r2SCAN+rVV10 gives ordered GeS0.5Se0.5 in Pmc21, No. 26 a lattice constant a of 3.704 Å, a lattice constant b of 4.486 Å, a lattice constant c of 10.73 Å, a density of 4.773 g/cm³ and a mean distance to the nearest neighbour of 2.456 Å.

PBEsol gives LTO La2NiO4 (external pressure of 2.5 GPa) a lattice constant a of 5.289 Å, a lattice constant b of 12.72 Å, a lattice constant c of 5.294 Å, a density of 7.468 g/cm³, a mean distance to the nearest neighbour of 2.122 Å and a shortest distance from O to its first shell of neighbours of 1.871 Å. In experiments on La2NiO4 (Cmce), a = 5.432, b = 12.488, c = 5.528 Å (diffraction, on the paper's own axes). In experiments on La2NiO4 (Fmmm) at ambient pressure, the density is 7.02 g/cm³ (powder, 298 K, from literature cell parameters, X-ray density).

r²SCAN predicts that Sc2ZrPd in P4/mmm, No. 123 ((001) plane strained biaxially by +1%) has a lattice constant a of 3.354 Å, a lattice constant c of 7.460 Å, a density of 5.691 g/cm³, a mean distance to the nearest neighbour of 2.940 Å, a shortest distance from Zr to its first shell of neighbours of 3.195 Å and a longest distance from Zr to its first shell of neighbours of 3.354 Å.

HSE06 gives CdHg2Zn3Se6 in Pmm2, No. 25 a lattice constant a of 4.176 Å, a lattice constant b of 4.178 Å, a lattice constant c of 17.95 Å, a density of 6.276 g/cm³ and a mean distance to the nearest neighbour of 2.541 Å.

r²SCAN predicts that MgV2O5 in Cmcm, No. 63 ([001] axis strained uniaxially by +2.4%) has a lattice constant a of 3.623 Å, a lattice constant b of 9.987 Å, a lattice constant c of 11.26 Å, a density of 3.362 g/cm³, a mean distance to the nearest neighbour of 1.804 Å and a shortest distance from O to its first shell of neighbours of 1.634 Å. Experiment gives MgV2O5 (Cmcm) a = 3.692 Å (X-ray diffraction, on the paper's own axes).

r²SCAN gives In5AlN3P3 in P3m1, No. 156 a lattice constant a of 3.795 Å, a lattice constant c of 18.68 Å, a density of 5.243 g/cm³ and a mean distance to the nearest neighbour of 2.221 Å.

r²SCAN gives Pt7Cu in Fm-3m, No. 225 ([111] axis strained uniaxially by -1%) a lattice constant a of 7.805 Å, a density of 19.97 g/cm³, a mean distance to the nearest neighbour of 2.747 Å, a shortest distance from Pt to its first shell of neighbours of 2.747 Å, a longest distance from Pt to its first shell of neighbours of 2.772 Å and a mean transverse strain of 0.351 %. In experiments on unstrained Pt7Cu (kitagohaite, Ca7Ge type, Fm-3m), a = 7.789 Å (powder XRD) and the density is 19.958 g/cm³ (calculated from X-ray cell).

HSE06 gives β-SnS in Cmcm a lattice constant a of 4.081 Å, a lattice constant b of 11.74 Å, a lattice constant c of 4.085 Å, a density of 5.116 g/cm³, a mean distance to the nearest neighbour of 2.560 Å and a shortest distance from Sn to its first shell of neighbours of 2.560 Å. Experimentally, SnS (herzenbergite, Pnma) has a density of 5.22 g/cm³.

PBEsol gives Fe-langasite Sr3Fe3Si2SbO14 (parallel spins) a lattice constant a of 8.301 Å, a lattice constant c of 5.147 Å, a density of 4.500 g/cm³ and a mean distance to the nearest neighbour of 1.852 Å. As measured, Sr3Fe3Si2SbO14 (P321) has a = 8.289, c = 5.144 Å (295 K, X-ray powder diffraction).

r²SCAN predicts that CaCoPdGe2 in I-4m2 has a lattice constant a of 4.160 Å, a lattice constant c of 10.17 Å, a density of 6.617 g/cm³ and a mean distance to the nearest neighbour of 2.585 Å.

r²SCAN gives In2Ga2N3As in P3m1, No. 156 a lattice constant a of 3.568 Å, a lattice constant c of 11.70 Å, a density of 6.257 g/cm³, a mean distance to the nearest neighbour of 2.069 Å, a shortest distance from N to its first shell of neighbours of 1.937 Å and a longest distance from N to its first shell of neighbours of 2.184 Å.

r²SCAN gives TaV7 in I4/mmm (at 8 GPa) a lattice constant a of 4.222 Å, a lattice constant c of 11.99 Å, a density of 8.349 g/cm³, a mean distance to the nearest neighbour of 2.562 Å, a shortest distance from Ta to its first shell of neighbours of 2.624 Å and a longest distance from Ta to its first shell of neighbours of 2.624 Å.

r²SCAN predicts that cadmium tin diphosphide in P-4m2, No. 115 has a lattice constant a of 4.115 Å, a lattice constant c of 6.016 Å, a density of 4.777 g/cm³ and a mean distance to the nearest neighbour of 2.544 Å. As measured, CdSnP2 (chalcopyrite, I-42d) has a density of 4.85 g/cm³ (298 K, X-ray).

r2SCAN+rVV10 gives HfZrSe3Te in Pm, No. 6 a lattice constant a of 6.418 Å, a lattice constant b of 3.817 Å, a lattice constant c of 6.624 Å, a density of 6.490 g/cm³, a mean distance to the nearest neighbour of 2.705 Å and a β of the conventional cell of 90.23 °.

HSE06 gives Sc5AgS8 in F-43m, No. 216 ((111) plane strained biaxially by +0.5%) a lattice constant a of 10.76 Å, a density of 3.143 g/cm³, a mean distance to the nearest neighbour of 2.505 Å, a shortest distance from Sc to its first shell of neighbours of 2.470 Å, a longest distance from Sc to its first shell of neighbours of 2.671 Å and a strain normal to the (111) plane of -0.478 %.

r²SCAN gives B27-titanium monoboride a lattice constant a of 6.104 Å, a lattice constant b of 3.047 Å, a lattice constant c of 4.556 Å, a density of 4.599 g/cm³ and a mean distance to the nearest neighbour of 2.080 Å. Experiment gives TiB (Pnma) a = 6.14, b = 3.06, c = 4.57 Å (polycrystal, Debye-Scherrer X-ray powder diffraction, on the paper's own axes) and a density of 4.57 g/cm³.

HSE06+D3 gives C4H12Cl2PtS2 in P21/c (at 1.5 GPa) a lattice constant a of 8.079 Å, a lattice constant b of 5.811 Å, a lattice constant c of 10.83 Å, a density of 2.923 g/cm³, a mean distance to the nearest neighbour of 1.325 Å and a shortest distance from C to its first shell of neighbours of 1.085 Å. As measured, C4H12Cl2PtS2 (P21/c) has a = 8.464 Å (single crystal, 295 K, single-crystal X-ray diffraction, on the paper's own axes).

r2SCAN+D3(BJ) predicts that ZrNb2MoS8 in Imm2 has a lattice constant a of 3.333 Å, a lattice constant b of 24.34 Å, a lattice constant c of 5.833 Å, a density of 4.418 g/cm³ and a mean distance to the nearest neighbour of 2.459 Å.

r2SCAN+rVV10 predicts that TiMnTe4 in C2/m, No. 12 ((100) plane strained biaxially by +1.6%) has a lattice constant a of 14.23 Å, a lattice constant b of 3.915 Å, a lattice constant c of 6.714 Å, a density of 6.158 g/cm³, a mean distance to the nearest neighbour of 2.744 Å and a shortest distance from Mn to its first shell of neighbours of 2.734 Å.

r²SCAN gives Rb2TiF5 in P4/mmm, No. 123 a lattice constant a of 6.237 Å, a lattice constant c of 3.980 Å, a density of 3.365 g/cm³ and a mean distance to the nearest neighbour of 2.214 Å.

r²SCAN predicts that Ti6ZnSn in P4/mmm (-1.5% biaxial strain in the (001) plane) has a lattice constant a of 5.693 Å, a lattice constant c of 4.130 Å, a density of 5.848 g/cm³, a mean distance to the nearest neighbour of 2.813 Å, a shortest distance from Ti to its first shell of neighbours of 2.779 Å and a longest distance from Ti to its first shell of neighbours of 2.917 Å.

r²SCAN predicts that LaCuSb2O7Cl in P4/mmm (at 12 GPa) has a lattice constant a of 3.746 Å, a lattice constant c of 11.70 Å, a density of 6.001 g/cm³, a mean distance to the nearest neighbour of 2.016 Å, a shortest distance from La to its first shell of neighbours of 2.566 Å and a longest distance from La to its first shell of neighbours of 2.649 Å.

r²SCAN predicts that Sc2In2Al3N7 in Cm, No. 8 has a lattice constant a of 9.768 Å, a lattice constant b of 4.439 Å, a lattice constant c of 6.900 Å, a density of 5.597 g/cm³, a mean distance to the nearest neighbour of 2.074 Å and a β of the conventional cell of 98.56 °.

PBEsol gives Fe3Pt2Ni in C2/m, No. 12 a lattice constant a of 12.89 Å, a lattice constant b of 2.641 Å, a lattice constant c of 4.502 Å, a density of 13.43 g/cm³, a mean distance to the nearest neighbour of 2.539 Å and a β of the conventional cell of 95.78 °.